BaSn2O3 (Pca21), neutral O vacancy (site 2 of 3), 24-atom cell by TM → calculated maximum gap around the Fermi energy 0.388 eV, calculated HOMO-LUMO gap 0.388 eV
La2MgSiO6 (R-3), antimony-for-silicon substitution (Sb_Si), 1-in-4 replacement by TASK → calculated maximum gap around the Fermi energy 5.307 eV, calculated HOMO-LUMO gap 0.000 eV
hexagonal beta-CuCNS, bismuth-for-sulfur substitution (Bi_S), 1-in-8 replacement by r2SCAN → calculated maximum gap around the Fermi energy 1.352 eV, calculated HOMO-LUMO gap 0.000 eV; vs measured: undoped CuCNS (P63mc): band gap 3.6 eV
SnZnCu2S4 (I-4), ruthenium-for-tin substitution (Ru_Sn), 1-in-4 replacement by r2SCAN+rVV10 → calculated maximum gap around the Fermi energy 0.524 eV, calculated HOMO-LUMO gap 0.524 eV